Crystal, Space group, Case, Functional, Result, measured
In₄S₂SeTe, "P3m1, No. 156", -, PET-OMAD-S+D3(BJ) (machine-learned potential), atomic volume 27 Å³/atom, -
Ti3VC2N2, Cm, -1.2% biaxial strain in the (001) plane, optB88-vdW, density of states within about 0.2 eV of the Fermi energy 0.424 states/eV per atom, -
Cd₂SSe, "P4/mmm, No. 123", -, PET-OMAD-S (machine-learned potential), bulk elastic modulus 73 GPa, -
rutile O₂Ru, -, -2.4% biaxial strain parallel to (001), GFN1-xTB (tight binding), atomic volume 10 Å³/atom, unstrained O2Ru (P42/mnm): volume = 10.45 Å³/atom (diffraction)
Co₃Cu₃NiZn, "P6̄m2, No. 187", at 8 GPa, LDA, density of states within about 0.2 eV of the Fermi energy 0.758 states/eV per atom; electron spin polarization in an energy window around E_F -52.57 %; highest spin magnetic moment among all atomic sites 1.476 μ_B, -
Mo₂SeTe₃, -, "2D sheet, +0.5% uniaxial strain along the shortest lattice vector", PBE, cell parameter a 3.504 Å; lattice parameter b 6.027 Å; mean nearest-neighbour (NN) spacing 2.638 Å; vertical distance between the top and bottom atoms 3.683 Å; shortest Te–neighbor distance in the first coordination shell 2.721 Å; maximum distance from Te to its first-shell neighbors 2.735 Å, -
Al₂GaN₃, "P3m1, No. 156", "biaxially strained by -3% in the (0001) plane, cell otherwise fixed", LDA, average electron effective mass 0.33 m₀, -
AuBr₆Cs₂Tl, "Fm3̄m, No. 225", lattice parameters set to Cs₂TlBiBr₆ values, PBE, mean nearest-neighbour (NN) spacing 3.112 Å; average Au-site bond length (6 nearest neighbors) 2.751 Å, -
cubic BaF₂, -, -, MS2, calculated lowest direct band-gap energy E_dir 7.146 eV, "smallest direct gap = 11.0 eV (fluorite, single crystal, Γ15-Γ1 interband transition, above exciton peak, reflection spectra)"
Au₃Pt, "Pm3̄m, No. 221", lattice parameters set to Ru₃Pt values, rev-vdW-DF2, bulk elastic modulus 483 GPa, -
ZrTiO4, P-4m2, -, LDA, E_f -3.6 eV atom⁻¹, "ZrTiO4 (orthorhombic alpha-PbO2 type, disordered, Pbcn): formation enthalpy = -2015 kJ/mol, or -3.481 eV/atom (powder, 298 K, oxide-melt solution calorimetry with tabulated oxide enthalpies)"
HfN₃TiW, "Imm2, No. 44", -, vdW-DF-C09, calculated E_g 0.0 eV, -
CSi, "P6̄m2, No. 187", -, SCAN, atomic volume 11 Å³/atom, "CSi (27-layer polytype, R3m): volume = 10.34 Å³/atom (diffraction)"
AgIn₂LiS₄, "I4̄, No. 82", -, PBE, atomic volume 24 Å³/atom, -
HgMgS₂, "P3m1, No. 156", -, r2SCAN, average electron effective mass 0.13 m₀, -
ZrTiN2, P4/mmm, +1.5% biaxial strain in the (100) plane, r2SCAN, "density of states within about 0.2 eV of the Fermi energy 0.427 states/eV per atom; average Fermi velocity 7.152 10⁵ m/s; elastic strain energy 8.275 meV atom⁻¹; average in-plane normal stress (+ tensile, − compressive) 7.888 GPa", -
O₃SrTi, "Amm2, No. 38", "ε = +1.6% along [100], all other strain components zero", PBEsol, frequency of the lowest Γ-point optical mode (negative values denote imaginary frequencies) -146.6 cm-1; average ε_∞ 6.248; isotropically averaged refractive index n(λ → ∞) 2.500, "unstrained O3SrTi (Pm-3m): refractive index = 2.4254 (at 560 nm, 293 K); unstrained O3SrTi (perovskite, Pm-3m): electronic permittivity = 5.2"
BiInSe₃, -, "2D sheet, both in-plane lattice constants changed by +3%", PBEsol, calculated E_g 0.9 eV, -
Ag2CuAl, P4/mmm, at 8 GPa, PBE+D3(BJ), density of states within about 0.2 eV of the Fermi energy 0.278 states/eV per atom; average Fermi velocity 11.11 10⁵ m/s, -
MoSi₈Ti₂V, "C222, No. 21", "+2.25% shear, axes [100] and [001]", PBE, calculated E_g 0.0 eV, -
CHfMo₂N₂, "P3̄m1, No. 164", -, PBEsol, density 10.86 g/cc; mean nearest-neighbour (NN) spacing 2.184 Å; cell parameter a 3.101 Å; c-axis lattice parameter 7.532 Å; average Mo-site bond length (6 nearest neighbors) 2.186 Å, -
GeO₈SiSnTi, "Imm2, No. 44", -, PBE, direction-averaged hole mass m_h (harmonic mean) 1.653 m₀, -
rocksalt IRb, -, -, GW (G₀W₀@LDA), calculated lowest direct band-gap energy E_dir 5.868 eV, band gap = 6.1 eV (rocksalt)
Sc₂Se₃, "Pnma, No. 62", -2% biaxial strain parallel to (100), r2SCAN, calculated E_g 0.4 eV, unstrained Sc2Se3 (Fddd): band gap = 2.13 eV